Computed values

crystal	symmetry	system	theory	remark	net magnetic moment μ [μB per atom]	observed
RuB	-	(11-20) film, about 7 Å thick, with Co for the outermost Ru	r2SCAN meta-GGA	-	0.16	-
Ga2 Gd1	P6/mmm, #191	-	HSE06 hybrid DFT	-	2.42	-
Pt3 S3 Se5 V1	Cm, #8	2D sheet, 1 ML	r2SCAN+D3(BJ)	-	0.08	-
beta-Ni2P2O7	-	(110) face, film thickness 9.9 Å	DFT (PBEsol)	not the ground state	0.36	-
Fe1 Pt6 V2	P-62m, #189	-	mBEEF	not the ground state; doubtful	0.27	-
Co2 Cu1 Ni3	P-3m1, #164	(0001) face, film thickness 18.2 Å	SOGGA	-	0.85	-
Al4 Co1 Ir1 Rh2	R-3m, #166	(10-10) face, film thickness 6.0 Å	HSE06 hybrid DFT	-	0.18	-
Cl1 H2 Ho1 O2	P2_1/m, #11	-	HSE06 hybrid DFT	-	0.67	-
Co1 Pd1	-	(10-10) thin film, ~9 Å slab cut parallel to {211} of the cubic parent structure, with Pt occupying the outermost Pd sites	DFT (PBEsol)	-	1.03	-
Rb2CdF2Cl2	-	(100) film, about 9 Å thick (on the ordered crystal's own axes), with Cu for the outermost Cd	r2SCAN meta-GGA	-	0.07	-
Au3 Mn1	-	(0001) thin film, ≈9 Å thick, Au → Cu substitution at the outermost Au sites	HSE06 hybrid DFT	-	1.18	-
double perovskite La2ZnIrO6	-	-	vdW-DF-C09	-	0.09	-
Pd1 Yb1 Zn1	-	(001) thin film, ≈8 Å thick, Yb → Ce substitution at the outermost Yb sites	rev-vdW-DF2	4f moments left out	0.19	-
CaFeNiAs2	I-4m2	-	HSEsol	not the ground state	0.59	CaFeNiAs2 (alloy, I4/mmm): saturation moment per atom 0.04 μB (1.8 K, SQUID magnetization isotherm)
Co3Pt4Cu	P4/mmm	(110) surface, 5.7 Å film	optB88-vdW	-	0.95	-
Cr2 F8 Mn1 Zn1	C2/m, #12	(100) face, film thickness 6.8 Å	HSE06 hybrid DFT	not the ground state	1.08	-